LDA gives KBOC [#160] a calculated energy band gap of 5.32 eV.
G0W0 from r2SCAN gives zinc-blende GaP [F-43m] (on the r2SCAN structure) a calculated energy band gap of 2.47 eV. In the lab, it shows a band gap of 2.26 eV (zinc blende, indirect).
B3LYP predicts that barium manganese tetrafluoride [#36] has a calculated energy band gap of 5.28 eV.
r2SCAN0 gives CoTa2O6 [P42/mnm] a calculated energy band gap of 5.08 eV. As measured, CoTa2O6 (P42/mnm) has an optical gap of 3.22 eV (taking the gap as direct, at an unstated temperature, by diffuse reflectance, on a powder).
HISS predicts that rhombohedral cesium triiodogermanate (using the r2SCAN-rVV10 relaxed structure) has a calculated energy band gap of 1.26 eV. In the lab, it shows a band gap of 1.6 eV.
r2SCAN0 gives KSbSe2 [#2] (using the r2SCAN-rVV10 relaxed structure) a calculated energy band gap of 2.90 eV.
rev-vdW-DF2 gives β-silver monoiodide a calculated energy band gap of 1.20 eV. In experiments on it, the band gap is 2.8 eV.
r2SCAN+D3 gives zinc-blende beryllium telluride a calculated energy band gap of 2.33 eV. In the lab, it shows a band gap of 2.7 eV (zincblende).
PBE0 gives spinel mercury thiochromite a calculated energy band gap of 1.67 eV. In experiments on it, the optical gap is 1.4 eV (optical absorption edge).
B3LYP gives manganese selenophosphate [#148] (using the r2SCAN-rVV10 relaxed structure) a calculated energy band gap of 2.73 eV. Measurements on it find a band gap of 2.29 eV (295 K, optical transmission).
G0W0 from HSE06 with spin-orbit coupling predicts that inverse spinel diiron nickel tetraoxide [#74] (r2SCAN+U relaxed structure) has a calculated energy band gap of 3.32 eV.
CAM-B3LYP predicts that Li2In2GeSe6 [#9] (using the r2SCAN-rVV10 relaxed structure) has a calculated energy band gap of 4.77 eV. As measured, Li2In2GeSe6 (Cc) has a band gap of 2.3 eV (powder).
PBEsol with ACBN0's U's gives demicheleite-(I) (bismuth thioiodide) (using the r2SCAN-rVV10 relaxed structure) a calculated energy band gap of 1.94 eV. In the lab, it shows a band gap of 1.59 eV.
PBEsol gives Ga4SnSe7 [Pc] a calculated energy band gap of 1.66 eV. In experiments on it, the band gap is 2.55 eV (monoclinic, single crystal).
SCAN gives Cu12Sb4S13 tetrahedrite a calculated energy band gap of 0.00 eV.
PBE0 gives copper(II) aluminate [#227] a calculated energy band gap of 3.63 eV.